DFT results

cubic nickel (Ni) [Fm-3m]
functional: PBE+SOC
magnetization M: 0.65 μB per atom
observed: saturation moment per atom 0.61 μB (fcc, 298 K)

orthorhombic MgFeAu [Amm2], at 5 GPa
functional: DFT (PBEsol)
magnetization M: 0.85 μB per atom

cubic Ba2PbOsO6 [Fm-3m], at 3 GPa
functional: DFT (PBEsol)
magnetization M: 0.20 μB per atom

MnAs [Pnma]
functional: DFT (PBEsol)
magnetization M: 0.81 μB per atom
observed: MnAs (hexagonal NiAs-type, P63/mmc): saturation moment per atom 1.725 μB (4.2 K)

tetragonal Ag2PbTiO4 [I-4m2]
functional: DFT (PBE)
magnetization M: 0.02 μB per atom

rhombohedral CrFeO3 [R32]
functional: revPBE
magnetization M: 0.00 μB per atom

cubic iron thioindate (FeIn2S4) [Fd-3m], +3.6% strain applied along the [001] axis
functional: r2SCAN meta-GGA
magnetization M: 0.57 μB per atom

tetragonal Pb2CuTeO6 [I4/m]
functional: HSE06 hybrid DFT
magnetization M: 0.10 μB per atom